Computed values

Formula & Space group & Case & Theory & Remark & Result & measured \\
\hline
BiSbSeTe2 & - & two-dimensional structure, +3.2% in-plane uniaxial strain perpendicular to the shortest lattice vector, other dimensions fixed & DFT (PBE) & doubtful & conduction band minimum below the vacuum level 4.83 eV & - \\
WMo2 & I4/mmm & - & DFT (PBE) & - & DOS within ~0.2 eV of E_F 0.579 states/eV per atom; free-carrier plasma energy averaged over all directions 7.871 eV; free-carrier plasma energy in the ab plane 7.861 eV; intraband plasma energy for polarisation parallel to the c axis 7.890 eV; ρ_0λ averaged over transport directions 6.935 10⁻¹⁶ Ω m²; product of resistivity and electron mean free path in the ab plane 7.079 10⁻¹⁶ Ω m² & - \\
InGaPBi & Pmm2 & - & DFT (PBEsol) & - & mass density 6.253 g/cm^3; average distance from each atom to its closest neighbor 2.547 angstrom; lattice parameter a 4.212 angstrom; b-axis length 4.319 angstrom; length of lattice vector c 6.196 angstrom; mean distance between the bismuth site and the 4 closest atoms 2.766 angstrom & - \\
orthorhombic CaCl2 & Pnnm & - & PW91 & - & heat of formation -2.61 eV per atom & formation enthalpy = -795.8 kJ/mol, or -2.749 eV/atom (hydrophilite, 298.15 K) \\
MgLaLuO4 & I4mm & - & SevenNet-0 (machine-learned potential) & - & lowest zone-center optical phonon frequency (negative if imaginary) -139.8 cm-1 & - \\
Hf2ZrSiO8 & Cmmm & - & DFT (PBEsol) & - & volume per atom 11.2 A^3/atom & - \\
LiScN2O7 & C2 & - & DFT (PBE) & doubtful & hole effective mass (harmonic mean over directions) 2.788 m_0 & - \\
TaWSSe3 & P3m1 & - & optB88-vdW & doubtful: it includes the strain energy of another functional's geometry & heat of formation -0.76 eV per atom & - \\
InBPSb & Pmm2 & - & DFT (PBEsol) & - & volume per atom 21.5 A^3/atom & - \\
hcp Ni & - & - & PW91 & without LO-TO splitting & highest Γ-point phonon frequency 305 cm-1 & - \\
HfO2 & P4_2/nmc & - & vdW-DF-cx & - & Hill shear modulus 91.25 GPa; Young's modulus E in the Hill approximation 240.4 GPa; elastic stiffness coefficient c11 404.6 GPa; elastic stiffness coefficient c12 241.9 GPa; elastic stiffness coefficient c13 87.65 GPa & HfO2 (P21/c): shear modulus = 109.2 GPa (powder, sonic resonance at room temperature), Young's modulus = 283.6 GPa (powder, sonic resonance at room temperature) \\
FeI2 & - & two-dimensional structure, biaxial strain ε_∥ = +1% & MACE-MPA-0 (machine-learned potential) & not the ground state & E_strained − E_unstrained 1.143 meV per atom; average in-plane stress (tensile positive) 0.378 N/m & - \\